Computed values

Within HISS, a 2D sheet of CdI₂ (cadmium iodide) (R3̄m) (2-layer) is found to have a calculated E_g (direct) of 3.909 eV and a hole effective mass m_h* harmonically averaged over directions of 0.565 mₑ. As measured, CdI2 (P63mc) has a smallest direct gap of 3.8 eV (at an unstated temperature, by optical reflectivity, on a single crystal).
The (11-20) surface of Al2WO6 (P-31m) (7.2 Å film) was studied in LDA (remark: doubtful: the cell's symmetry or starting geometry may have kept it from a lower structure), where its calculated E_g (direct) equals 1.920 eV.
ordered In₀.₅Al₀.₅N(010) (Pna2₁) (thickness t = 13.3 Å) was studied in HSE06, where its calculated E_g (direct) equals 2.506 eV. Measurements on In0.5Al0.5N (alloy, wurtzite, P63mc) find an optical gap of 2.56 eV (film, sputtered on sapphire, degenerate n-type 10^20-10^21 cm-3, Burstein-Moss shifted).
GaIn₄P₃As₂ (Imm2) was studied in HSEsol, where its calculated E_g (direct) equals 0.871 eV.